First-principles data

Compound, Symmetry, System, Theory, Remark, Result, expt.
intermetallic La3Ag2, "Fmmm, #69", -, PBEsol, -, density of states within about 0.4 eV of the Fermi level 1.134 states/eV per atom; shear modulus (Hill average) 18.87 GPa; Young's modulus (Hill average) 49.26 GPa; Poisson's ratio (Hill average) 0.305; longitudinal speed of sound in a polycrystal 2.969 km/s; transverse speed of sound in a polycrystal 1.572 km/s, -
magnesium indium nitride (Mg6In2N), "Fm-3m, #225", "(111) facet, thickness t = 15.3 Å", LDA, doubtful: it includes the strain energy of another functional's geometry, surface energy 0.69 J/m2, -
La3NPSb, "P2_1/m, #11", -, PBEsol, -, volume 29.2 Å³/atom, -
La2NBi, "P4/nmm, #129", "(100) facet, thickness t = 7.2 Å", r²SCAN+SOC, doubtful: it includes the strain energy of another functional's geometry, surface energy 0.93 J/m2, -
half-Heusler TiPtGe, -, "substitutional Ru impurity at the Ti site (Ru_{Ti}), 1/8 substitution", LDA, doubtful: it includes the strain energy of another functional's geometry, substitution energy 4.53 eV, -
Au3Cu2, I4/mmm, "Pt substituting for Cu, 1 in 10", r2SCAN, -, substitution energy 0.09 eV, -
YScTi2V2Ir4, "C222, #21", -, r2SCAN, -, transverse speed of sound in a polycrystal 2.181 km/s; elastic Debye temperature 278.7 K, -
rubidium potassium lithium arsenide (RbKLiAs), "P2_1/m, #11", -, HLE16, -, calculated band gap 1.65 eV, -
zirconium platinum silicide (ZrPtSi2), "Cmcm, #63", "(001) facet, thickness t = 9.8 Å", HISS, -, density of states within about 0.2 eV of the Fermi level 0.326 states/eV per atom, -
yttrium palladium arsenide (YPdAs), "P6_3mc, #186", -, TASK, -, density of states within about 0.2 eV of the Fermi level 0.254 states/eV per atom, -
V3Zn3Al, P63/m, "(0001) surface, 8.7 Å film", PBEsol, -, surface energy 1.79 J/m2, -
intermetallic ZrNbRu2, "P4/mmm, #123", "substitutional Ti impurity at the Zr site (Ti_{Zr}), 1/8 substitution", r2SCAN, -, lattice constant a 3.183 Å; lattice constant c 6.442 Å; mean distance from the doped site to its 8 nearest neighbours 2.743 Å; change in volume per atom -1.055 %, -
yttrium tantalum oxide (YTaO4), "I4_1md, #109", "(100) facet, thickness t = 10.4 Å", vdW-DF-cx, -, ionization energy 6.46 eV, -
strontium copper rhodium antimonide (SrCuRhSb2), "P4/nmm, #129", "(100) facet, thickness t = 4.5 Å", WC, -, work function 3.35 eV, -
intermetallic NiCu5, "Amm2, #38", "neutral Cu vacancy defect (Vac_{Cu}) (site 1 of 5), supercell of 36 atoms", HSE06, -, density of states within about 0.4 eV of the Fermi level 0.294 states/eV per atom, -
barium iridium oxide (BaIrO5), "P-1, #2", -, r2SCAN, -, lattice constant a 4.835 Å; lattice constant b 5.978 Å; lattice constant c 6.883 Å, -
scheelite-type ScVO4, "I4_1/a, #88", "substitutional Pd impurity at the vanadium site (Pd_{V}), 1/4 substitution", HSE12s, -, calculated widest gap near the Fermi level 1.752 eV; calculated gap between filled and empty levels 0.939 eV; net spin moment of the cell 1 μB; largest spin moment on one atom 0.296 μB, "undoped ScVO4 (I41/amd): optical gap 3.49 eV (77 K, lowest band of the luminescence excitation spectrum)"
intermetallic Pt2Pd8Sn, "C2/m, #12", -, MACE-MPA-0 (machine-learned potential), -, volume 15.8 Å³/atom, -
V2Mo5, C2/m, -, BEEF-vdW, -, calculated band gap 0.00 eV, -
Ti2Sn, P63/mmc, "Er substituting for Sn, 25% Er", r2SCAN, "doubtful: the cells may be in different spin or electronic states, so their differences needn't come from the stated change", density of states within about 0.4 eV of the Fermi level 0.887 states/eV per atom, -
intermetallic Ta3W2Mo, -, "film with its surfaces parallel to the (100) planes, thickness ≈ 8 Å, indices referred to the ordered cell", r2SCAN, -, density of states within about 0.2 eV of the Fermi level 0.866 states/eV per atom, -
Pd2Si, P31m, "Au substituting for Pd (4-fold site), 1 in 18", r2SCAN, -, substitution energy 1.17 eV, -
scandium lead hafnium oxide (Sc2PbHfO6), "R3, #146", "substitutional Mn impurity at the Sc site (Mn_{Sc}) (site 2 of 2), 1/8 substitution", PBEsol, doubtful, calculated widest gap near the Fermi level 1.292 eV, -
Ba2YCu4O8, Cmmm, "Co substituting for Cu (site 1 of 2), 12.5% Co", AM05, -, density of states within about 0.4 eV of the Fermi level 0.333 states/eV per atom; spin polarisation near the Fermi level -29.06 %; net spin moment of the cell 2.581 μB; largest spin moment on one atom 1.747 μB, -
filled skutterudite TbRu4P12, -, -, PBEsol, -, density of states within about 0.4 eV of the Fermi level 0.555 states/eV per atom; spin polarisation near the Fermi level -70.43 %; largest spin moment on one atom 5.794 μB, -
Be2Zn4SSe5, P3m1, "neutral S vacancy, 48-atom cell, from the pure elements", r2SCAN, -, formation energy 4.33 eV, -
InVCGe, -, isolated sheet, r2SCAN, -, density of states within about 0.4 eV of the Fermi level 0.513 states/eV per atom, -
intermetallic RuCo2Ni2Al5, "Amm2, #38", -, r²SCAN+rVV10, -, density of states within about 0.4 eV of the Fermi level 0.348 states/eV per atom; spin polarisation near the Fermi level 16.82 %; largest spin moment on one atom 0.877 μB, -
intermetallic Ni7Cu3, "C2/m, #12", "(100) facet, thickness t = 12.3 Å", PBEsol, -, density of states within about 0.2 eV of the Fermi level 1.413 states/eV per atom; spin polarisation near the Fermi level -68.56 %; largest spin moment on one atom 0.651 μB, -
ordered SnPtS2.5Se1.5, "Pm, #6", -, r²SCAN+D3(BJ), -, calculated widest gap near the Fermi level 0.789 eV; calculated gap between filled and empty levels 0.789 eV, -
tsumoite (BiTe), -, "substitutional Sr impurity at the Bi site (Sr_{Bi}) (site 3 of 3), 1/18 substitution", LDA, doubtful: it includes the strain energy of another functional's geometry, substitution energy -0.79 eV, -
intermetallic V2MoCr, "P4/mmm, #123", -, SevenNet-0 (machine-learned potential), -, formation energy -0.14 eV/atom, -